V (vanadium) (Im-3m, #229), biaxially strained by -0.5% in the (001) plane by PBEsol (remark: doubtful) => resistivity at 300 K 23 μΩ cm [expt.: unstrained V (Im-3m): resistivity 19.7 μΩ cm (polycrystal, 293 K, handbook value)]
NbMoGe4 (P4/mmm) by r2SCAN => resistivity times mean free path, ρλ (along c) 59.76 10⁻¹⁶ Ω m²
gamma-molybdenum monocarbide (P-6m2, #187) by r2SCAN => density of states within about 0.2 eV of the Fermi level 0.198 states/eV per atom, mean Fermi velocity 5.820 10⁵ m/s
CsCl-type ScRu by PBE+SOC => volume 17 Å³ per atom [expt.: volume 16.43 Å³/atom (diffraction)]